Computed values

compound; space group; theory; theoretical VBM–CBM gap [eV]; experimental value
RuCuAl12; Amm2; PBE; 0.00; -
4H-tin(IV) sulfide; -; HSE06@PBE; 1.91; band gap = 2.22 eV (4-layer polytype, optical absorption)